Calculated properties

CrRhNi2 (I-4m2) was studied in PBEsol, where its net spin moment equals 0.00 μB per atom.

Fe3Si (Fm-3m) (spins ferromagnetic) was studied in PBEsol+SOC, where its net spin moment equals 1.22 μB per atom. As measured, Fe3Si (D0_3, Fm-3m) has a saturation moment per atom of 1.27 μB (6.5 K, bulk, prepared at 800 C).

CrAu₅ (#12) was studied in PBEsol, where its net spin moment equals 0.00 μB per atom.

L21 MnCo₂Sn (under biaxial strain of +1% in the (111) plane) was studied in HSE06, where its net spin moment equals 1.56 μB per atom. Measurements on unstrained MnCo2Sn (Fm-3m) find a saturation moment per atom of 1.27 μB.

Sr₂CuCrO₃S (#59) (magnetic ordering: 90° spiral) was studied in PBEsol, where its net spin moment equals 0.00 μB per atom.

Fe2TlTe3 (Cmcm) was studied in v2-sregTM, where its net spin moment equals 0.73 μB per atom.

UAuP₂ (#139) was studied in OFR2 (remark: doubtful), where its net spin moment equals 0.33 μB per atom.

Within r2SCAN, Ni₉GaGe₂ (#139) (I4/mmm ordering, 56% unlike pairs) is found to have a net spin moment of 0.12 μB per atom.

Within LDA, Ti₂SiCrC₄ (#156) is found to have a net spin moment of 0.20 μB per atom.

Within r2SCAN, manganese monoboride (#141) is found to have a net spin moment of 1.09 μB per atom. When MnB (Pnma) is measured, the saturation moment per atom is 0.93 μB (VSM).

SrRh₂O₆ (#162) was studied in TM, where its net spin moment equals 0.23 μB per atom.

TaMn4Mo5 (P4/mmm) was studied in WC, where its net spin moment equals 0.48 μB per atom.

Within HSE06, MoRhCoCu (#216) (remark: not the ground state) is found to have a net spin moment of 0.27 μB per atom.

Co₅PtCu (#107) was studied in PBEsol, where its net spin moment equals 1.21 μB per atom.

Within PBEsol, VCoCd₂ (#123) is found to have a net spin moment of 0.34 μB per atom.

Within WC, Fe₁₀InSn (#12) is found to have a net spin moment of 1.93 μB per atom.